First-principles data

Formula	Symmetry	Theory	V/N [A^3/atom]	observed
triclinic Y<sub>3</sub>Ru(PO<sub>4</sub>)<sub>4</sub>	P1	r²SCAN	11.2	-
orthorhombic TaGe	Cmcm	r²SCAN	16.7	-
orthorhombic BaLaZnTe<sub>3</sub>	Pnma	r2SCAN+rVV10	32.8	-
triclinic Li<sub>4</sub>FeNbW<sub>2</sub>O<sub>12</sub>	P1	r²SCAN	10.2	-
orthorhombic YAlC	Cmcm	rev-vdW-DF2	16.2	-
rhombohedral CdGa<sub>4</sub>As<sub>4</sub>S	R3m	r²SCAN	23.2	-
tetragonal Pd<sub>4</sub>Pt<sub>4</sub>Bi	I4/mmm	r²SCAN	16.0	-
monoclinic SnNb<sub>2</sub>O<sub>6</sub>	C2/c	HSE06	13.0	volume 12.87 Å³/atom (diffraction)
tetragonal TaAl<sub>2</sub>	I4<sub>1</sub>/amd	r²SCAN	15.9	-
orthorhombic PtGeSe	Pca2<sub>1</sub>	r2SCAN+rVV10	18.4	volume 18.24 Å³/atom (diffraction)
tetragonal MnBe<sub>7</sub>Sn<sub>8</sub>Sb<sub>16</sub>	I-4	r²SCAN	28.8	-
cubic HfMnPt<sub>6</sub>	Fm-3m	r²SCAN	15.6	-